Calculated properties

hybrid DFT (HSE06) predicts that strontium trisulfide (SrS₃) (space group P4̄2₁m, No. 113) has a calculated smallest direct band-gap energy E_g,dir of 2.58 eV and a calculated band-gap energy (incl. SOC) of 2.58 eV. hybrid DFT (HSE06) gives Y₃GaO₆ (space group Cmc2₁, No. 36) a calculated smallest direct band-gap energy E_g,dir of 5.57 eV and a calculated band-gap energy (incl. SOC) of 5.45 eV. When it is measured, the band gap is 5.49 eV (powder, UV-visible absorption).